| crystal | space group | system | functional | result | experiment |
|---|---|---|---|---|---|
| Cr2ZnO4 | Fd-3m | - | optB88-vdW | spin moment of Cr 2.34 μB | - |
| CeRhAs | Pnma | - | r²SCAN+D3, Reuss's bound, as under hydrostatic pressure | bulk modulus 93 GPa | bulk modulus = 70 GPa (250 K, synchrotron powder XRD in a diamond anvil cell to 2.5 GPa) |
| rock-salt YbSe | - | - | optB86b-vdW | volume 24.2 Å³ per atom | volume = 26.09 Å³/atom (diffraction) |
| TiCl4 | P2_1/c | - | r²SCAN+rVV10 | calculated least direct gap 3.65 eV | - |
| ZnNa2Ge2Se6 | I4/mcm | - | DFT-r2SCAN | volume 26.5 Å³ per atom | volume = 25.62 Å³/atom (293 K, diffraction) |
| rock-salt ThC | Fm-3m | - | DFT-PBEsol | volume 18.6 Å³ per atom | - |
| α-Sm | R-3m | - | MS2 | longitudinal speed of sound 3.02 km/s; transverse speed of sound 1.77 km/s; Debye temperature 183 K | longitudinal speed of sound = 2.875 km/s (293 K), transverse speed of sound = 1.618 km/s (293 K), Debye temperature = 166 K (rhombohedral, mean value) |
| HgCs2Se2 | Pbam | r2SCAN+rVV10 optimized structure | B3LYP | calculated band gap 3.21 eV | band gap = 2.9 eV (powder, diffuse reflectance) |
| chalcopyrite SnCdAs2 | - | - | vdW-DF3-opt2 | lattice constant a 6.157 Å; lattice constant c 12.084 Å | a = 6.099, c = 11.926 Å (chalcopyrite, powder XRD) |
| pyrite-type RuS2 | Pa-3 | geometry: r2SCAN | RPA | cohesive energy 4.68 eV per atom | cohesive energy = 4.87 eV per atom (heats of formation) |
| cubic perovskite ZrCaO3 | - | - | DFT-HSE06 | formation energy -3.24 eV per atom | ZrCaO3 (Pnma): formation enthalpy = -1766.9 kJ/mol, or -3.6625 eV/atom (298 K) |
| NaI | Fm-3m | - | rev-vdW-DF2 | longitudinal speed of sound 2.84 km/s; transverse speed of sound 1.62 km/s; Debye temperature 165 K | longitudinal speed of sound = 2.72 km/s (298 K), transverse speed of sound = 1.518 km/s (NaCl structure, polycrystal, derived from elastic constants and density, VRH average), Debye temperature = 164 K (calorimetric, near 0 K, from T^3 law) |
| cubic BiAgCs2Br6 | - | - | revTPSS | volume 36.6 Å³ per atom | - |
| WAg2O4 | Pnn2 | - | DFT-HSE06 | calculated band gap 3.33 eV | optical gap = 3.22 eV (at an unstated temperature, on a commercial sample) |
| Th7Rh3 | P63mc | - | HSEsol | magnetic moment 0.00 μB per atom | - |
| Ta | Im-3m | - | PET-MAD, Reuss's bound at 300 K, on a structure that the potential relaxed and DFT didn't | bulk modulus 136 GPa | bulk modulus = 200 GPa (298 K, isothermal) |